DFT results

According to WC, TaNi in P4/mmm has a density of states within about 0.2 eV of the Fermi level of 0.942 states/eV per atom, a mean Fermi velocity of 4.634 10⁵ m/s, a Drude plasma energy (mean over directions) of 6.631 eV, a Drude plasma energy (in the basal plane) of 6.741 eV, a Drude plasma energy (along c) of 6.405 eV and a resistivity times mean free path, ρλ (mean over directions) of 5.814 10⁻¹⁶ Ω m².
At the PBEsol level, KInO2 in P-3m1, no. 164 shows an elastic constant C33 of 204.8 GPa, an elastic constant C44 of 24.11 GPa, a Poisson's ratio (Hill average) of 0.293, a longitudinal speed of sound in a polycrystal of 5.344 km/s, a transverse speed of sound in a polycrystal of 2.890 km/s and an elastic Debye temperature of 393.8 K.
At the r2SCAN level, AlBN2 in R3m, no. 160 (+1.5% shear, axes [1-100] and [0001]) shows an energy relative to the unstrained cell of 0.770 meV/atom and a shear stress of 2.027 GPa.
At the PBEsol level, Ga2Al4N3P3 in Cm, no. 8 shows a formation energy of -0.64 eV per atom.
At the RPA@r²SCAN level, SrLaAsS in R3m, no. 160 shows a formation energy of -2.02 eV per atom.
At the r2SCAN level, Si3C in P3m1, no. 156 (at 3 GPa) shows a lattice constant a of 3.378 Å, a lattice constant c of 17.50 Å, a density of 2.773 g/cm³, a mean distance to the nearest neighbour of 2.012 Å, a shortest distance from C to its first shell of neighbours of 1.901 Å and a longest distance from C to its first shell of neighbours of 2.028 Å.
At the PET-OMAD-S (machine-learned potential) level, stannite-type Cu2ZnSnSe4 (-0.8% [110] uniaxial strain) shows a volume of 22.6 Å³ per atom. In experiments on unstrained Cu2ZnSnSe4 (I-42m), the volume is 22.93 Å³/atom (diffraction).
According to LDA, cubic BaFeO3 in Pm-3m, no. 221 has a density of states within about 0.2 eV of the Fermi level of 0.247 states/eV per atom, a spin polarisation near the Fermi level of -29.78 % and a largest spin moment on one atom of 2.673 μB.
At the r2SCAN level, Ti3Zn2Ga in P4/mmm, no. 123 ((001) in-plane biaxial strain of -1.5%) shows a lowest optical phonon at the zone centre (negative if imaginary) of 106.8 cm⁻¹.
At the LAK level, C49 ZrSi2 (+3% strain along [100], no Poisson relaxation) shows a calculated band gap of 0.00 eV. In the lab, unstrained ZrSi2 (Cmcm) shows a band gap of 0 eV (metallic, no gap).
At the PBEsol level, SiC in Pnnm, no. 58 (remark: without LO-TO splitting) shows a highest zone-center phonon frequency of 944 cm⁻¹. In the lab, SiC (3C (zinc blende), F-43m) shows a highest zone-centre phonon of 797.5 cm⁻¹ (292 K, FTIR reflectance).
According to r²SCAN+SOC, Ba2PbF6 in Immm, no. 71 has a formation energy of -3.59 eV per atom.
According to optPBE-vdW, Hf2CuSn in P4/mmm has a lowest optical phonon at the zone centre (negative if imaginary) of 89.33 cm⁻¹.
At the PBEsol level, KIn2F7 in Cmmm shows a bulk modulus of 71 GPa.
According to PBEsol, Sr2RuAgSi2 in P-4m2, no. 115 has a density of 5.195 g/cm³, a mean distance to the nearest neighbour of 2.701 Å, a lattice constant a of 4.075 Å, a lattice constant c of 8.477 Å and a mean distance from the Ag site to its 4 nearest neighbours of 2.467 Å.
At the PET-MAD-S 1.6 (machine-learned potential) level, MgZr3 in I4/mmm, no. 139 ((001) in-plane biaxial strain of +0.75%) shows an energy relative to the unstrained cell of 0.290 meV/atom and a mean in-plane stress, positive in tension of 0.250 GPa.